PBE gives S substituting for F in PbF2 [Fm-3m] (1 in 16) a calculated widest gap near the Fermi level of 3.135 eV and a calculated gap between filled and empty levels of 0.000 eV. In the lab, undoped PbF2 (cubic, Fm-3m) shows a band gap of 5.0 eV.

HSE03 predicts that a (001)-oriented surface of orthorhombic BaF2 (8.0 Å film) has an ionization energy of 8.21 eV.

PBEsol predicts that the neutral aluminum vacancy in fluorite-type Al2Cu [Fm-3m] (24-atom cell) has a density of states within about 0.4 eV of the Fermi level of 0.334 states/eV per atom.

Stillinger-Weber (force field) predicts that HgZn3Te3Se [Cm] has a transverse speed of sound in a polycrystal of 1.839 km/s and an elastic Debye temperature of 201.8 K.

PBEsol predicts that Zn2SiO4-II has a lattice constant a of 7.033 Å and a lattice constant c of 6.437 Å. Measurements on it find a = 7.007, c = 6.464 Å (diffraction structure refinement).

PBE+D3(BJ) gives monoclinic FeCoO4 [P2/m] a density of states within about 0.2 eV of the Fermi level of 0.611 states/eV per atom, a spin polarisation near the Fermi level of -86.32 % and a largest spin moment on one atom of 2.048 μB.

LDA predicts that Sn substituting for In (site 2 of 3) in In3GaSbBi3 [Pmm2] (8.33% Sn) has a density of states within about 0.4 eV of the Fermi level of 0.366 states/eV per atom.

r²SCAN gives the (111) surface of NiSi2 [Fm-3m] (12.6 Å film) (remark: doubtful: it includes the strain energy of another functional's geometry) a surface energy of 1.13 J/m2.

revPBE gives a substitutional platinum impurity at the copper site in tetragonal ScCu2 [I4/mmm] (1 in 18) (remark: doubtful: it includes the strain energy of another functional's geometry) a substitution energy of -1.68 eV.

PBE+D3(BJ) gives the (100) surface of SnGeO4 [Cmmm] (12.9 Å film) an electron affinity of 7.11 eV.

PBEsol gives a (100)-oriented surface of tetragonal TaZrN [P4/nmm] (4.6 Å film) a density of states within about 0.2 eV of the Fermi level of 0.874 states/eV per atom.

MACE-MPA-0+D3(BJ) (machine-learned potential) gives the neutral arsenic vacancy (next to 4 Ga) in orthorhombic Ga5AlAs6 [C222] (24-atom cell, from the pure elements) a defect formation energy of 2.80 eV.

PET-MAD-S 1.6+D3(BJ) (machine-learned potential) predicts that a (010)-oriented surface of orthorhombic CdHg4Se4Te [Imm2] (4.5 Å film) has a surface energy of 0.29 J/m2.

HSEsol predicts that a substitutional barium impurity at the lanthanum site in tetragonal LaTeCl [P4/nmm] (25% Ba) has a calculated widest gap near the Fermi level of 1.311 eV and a calculated gap between filled and empty levels of 0.000 eV.

PET-OMat-S (machine-learned potential) gives the (010) surface of Ni2GeSi [P21/m] (10.1 Å film) a surface energy of 1.50 J/m2.

LDA predicts that a (110)-oriented surface of orthorhombic ZrGeTe4 [Cmc21] (3.8 Å film) has an ionization energy of 5.15 eV.

SevenNet-0 (machine-learned potential) gives a (10-10)-oriented surface of trigonal Pb2CdS2Se [P-3m1] (3.6 Å film) a surface energy of 0.30 J/m2.

PBEsol predicts that the (001) surface of rock-salt CaO [Fm-3m] (14.2 Å film) (remark: doubtful: it includes the strain energy of another functional's geometry) has a surface energy of 0.69 J/m2. When CaO (Fm-3m) is measured, the mean surface energy is 1.37 J/m² (296 K, surface enthalpy from heat of dissolution of powder, heat of solution calorimetry).

PBE predicts that a substitutional oxygen impurity at the nitrogen site (next to 1 Ge) in rhombohedral MgGeN2 [R3m] (1 in 32) has a lattice constant a of 3.247 Å, a lattice constant c of 16.29 Å, a mean distance from the doped site to its nearest neighbour of 1.855 Å and a change in volume per atom of 0.583 %.

MACE-MPA-0+D3(BJ) (machine-learned potential) gives a sheet of Hf4Se5S3 an energy of formation of -1.39 eV/atom.

MACE-MPA-0 (machine-learned potential) gives a substitutional sulfur impurity at the chlorine site (next to 1 Mg and 2 Zn) in a sheet of Mg2ZnCl6 (1 in 18) a substitution energy of 2.02 eV.

PET-OMAD-S (machine-learned potential) gives monoclinic SnGeSe2 [P21/m] (remark: doubtful: it includes the strain energy of another functional's geometry) an energy of formation of -0.32 eV/atom.

PBE gives a neutral Cu interstitial in CdZnO2 [Pmn21] (32-atom cell, from the pure elements) (remark: doubtful: it includes the strain energy of another functional's geometry) a defect formation energy of 2.39 eV.

PBE0@PBE predicts that a (10-11)-oriented surface of trigonal BaCd2P2 [P-3m1] (10.3 Å film) has a calculated smallest direct gap of 2.219 eV. Experimentally, bulk BaCd2P2 (P-3m1) has a band gap of 1.46 eV (powder, photoluminescence).